Task: estimate the r2SCAN meta-GGA result for Cr5Pt (Cmmm) (remark: doubtful).
Answer: lowest optical phonon at the zone centre (negative if imaginary) 92.14 cm⁻¹

Task: estimate the DFT (PBEsol) result for FrOsF6 (R-3m) (remark: without LO-TO splitting).
Answer: highest zone-center phonon frequency 663 cm⁻¹

Q: What does r2SCAN+SOC give for tetragonal AuCuSc$_{2}$Te$_{4}$ (I$\bar{4}$2m, #121)?
A: The formation energy is -0.72 eV per atom.

Task: estimate the DFT (PBEsol) result for CsRbH2I4 (I422).
Answer: lowest optical phonon at the zone centre (negative if imaginary) 19.62 cm⁻¹, mean electronic relative permittivity 3.437, long-wavelength refractive index (mean over directions) 1.854 and birefringence (extraordinary less ordinary index) -0.266

Q: What does DFT (PBEsol) give for tetragonal YSc$_{2}$InN$_{4}$ (P4mm, #99)?
A: The formation energy is -1.43 eV per atom.

Q: What does DFT (PBEsol) give for CsPbTlCl6 (P312) (-1% biaxial strain in the (11-20) plane)?
A: The volume is 36.7 Å³ per atom.

Q: What does DFT (PBEsol) give for HfZrO2 (P321)?
A: The volume is 12.4 Å³ per atom.

Q: What does r2SCAN meta-GGA give for tetragonal V$_{2}$W (I4/mmm, #139)?
A: The resistivity from phonons at 300 K (in the basal plane) is 14.39 μΩ cm, the resistivity from phonons at 300 K (along c) is 19.99 μΩ cm, the electron-phonon coupling constant λ is 0.903 and the electrons' mean free path at 300 K is 3.849 nm.

Task: estimate the HSE12s result for rhombohedral BaCuAl$_{2}$ (R$\bar{3}$m, #166) (on the lattice of BaPtAl2).
Answer: density of states within about 0.2 eV of the Fermi level 0.672 states/eV per atom and mean Fermi velocity 4.574 10⁵ m/s

Q: What does MACE-MPA-0 (machine-learned potential) give for trigonal Ta$_{4}$Mo$_{5}$ (P$\bar{3}$m1, #164)?
A: The volume is 16.7 Å³ per atom.

Task: estimate the r2SCAN meta-GGA result for rhombohedral AlNi (R$\bar{3}$m, #166).
Answer: lowest optical phonon at the zone centre (negative if imaginary) 199.4 cm⁻¹

Task: estimate the PET-OMat-S (machine-learned potential) result for trigonal MoSi$_{2}$C$_{3}$ (P3m1, #156).
Answer: lowest optical phonon at the zone centre (negative if imaginary) 117.3 cm⁻¹

Task: estimate the DFT (PBEsol) result for orthorhombic Pt$_{2}$CuIn (Pmmm, #47).
Answer: energy relative to the I4/mmm structure 44.00 meV/atom, Poisson's ratio (Hill average) 0.356, longitudinal speed of sound in a polycrystal 4.249 km/s, transverse speed of sound in a polycrystal 2.008 km/s and elastic Debye temperature 271.7 K

Q: What does MACE-MPA-0 (machine-learned potential) give for orthorhombic Sr$_{3}$TaN$_{3}$ (Cmcm, #63)?
A: The formation energy is -0.93 eV per atom.

Q: What does SCAN+rVV10 give for LiMgZrAu (F-43m)?
A: The volume is 17.4 Å³ per atom.

Q: What does HSE06 hybrid DFT give for monoclinic AlNbO$_{4}$ (+3% uniaxial strain along [010])?
A: The calculated band gap is 5.02 eV.

Task: estimate the PET-OMAD-S (machine-learned potential) result for triclinic Mg$_{2}$ScWSO$_{5}$ (P1, #1).
Answer: volume 12.2 Å³ per atom

Task: estimate the r2SCAN+D3(BJ) result for monoclinic GaTeCl (P2$_{1}$/m, #11).
Answer: density 4.298 g/cm³, mean distance to the nearest neighbour 2.320 Å, lattice constant a 5.682 Å, lattice constant b 4.095 Å, lattice constant c 7.730 Å and β of the conventional cell 90.44 °
In experiments on GaTeCl (phase not stated), the density is 4.17 g/cm³.

Q: What does r2SCAN meta-GGA give for monoclinic GaSbO$_{4}$ (C2/m, #12)?
A: The formation energy is -1.67 eV per atom.

Q: What does mBEEF give for Co2RuSi2 (Fmmm)?
A: The volume is 11.8 Å³ per atom.

Task: estimate the DFT (PBEsol) result for monoclinic Sr$_{2}$SnO$_{2}$Se$_{2}$ (C2/m, #12).
Answer: mean electron effective mass 0.24 electron masses

Q: What does HSEsol+SOC give for monoclinic YNbO$_{4}$ (P2/c, #13) (on the lattice of InNbO4)?
A: The calculated smallest direct gap is 5.157 eV.
Experiment gives unstrained YNbO4 (monoclinic fergusonite, C2/c) a band gap of 4.55 eV (powder, UV-vis diffuse reflectance).

Q: What does DFT (PBEsol) give for Cu2CdSiS2Se2 (Fmm2)?
A: The transverse speed of sound in a polycrystal is 2.347 km/s and the elastic Debye temperature is 287.9 K.

Task: estimate the r2SCAN+rVV10 result for trigonal PdNi$_{2}$InSb (P3m1, #156).
Answer: volume 16.1 Å³ per atom

Q: What does CHGNet 0.3.0 (machine-learned potential) give for TiO$_{2}$-II (+3.6% shear strain between [001] and [100])?
A: The energy relative to the unstrained cell is 3.861 meV/atom and the shear stress is 3.199 GPa.

Q: What does r2SCAN+SOC give for Rh (Im-3m)?
A: The net magnetic moment is 0.74 μB per atom.

Q: What does DFT (PBEsol) give for rhombohedral KLaSTe (R3m, #160)?
A: The mean electron effective mass is 0.62 electron masses.

Task: estimate the HSE06 hybrid DFT result for Pd3PtGe4 (Pm).
Answer: formation energy -0.58 eV per atom

Task: estimate the DFT (PBEsol) result for rhombohedral Mg$_{5}$S$_{2}$Se$_{2}$Te (R3m, #160).
Answer: calculated smallest direct gap 1.312 eV

Task: estimate the rVV10 result for orthorhombic I$_{3}$F (Cmc2$_{1}$, #36).
Answer: volume 35.5 Å³ per atom

Q: What does DFT (PBEsol) give for hexagonal ZrVB$_{4}$ (P6/mmm, #191) (on the lattice of TaVB4)?
A: The resistivity from phonons at 300 K (in the basal plane) is 6.195 μΩ cm, the resistivity from phonons at 300 K (along c) is 8.400 μΩ cm, the electron-phonon coupling constant λ is 0.303 and the electrons' mean free path at 300 K is 14.75 nm.

Q: What does LAK give for tetragonal CaRuPtSi$_{2}$ (I$\bar{4}$m2, #119)?
A: The volume is 17.1 Å³ per atom.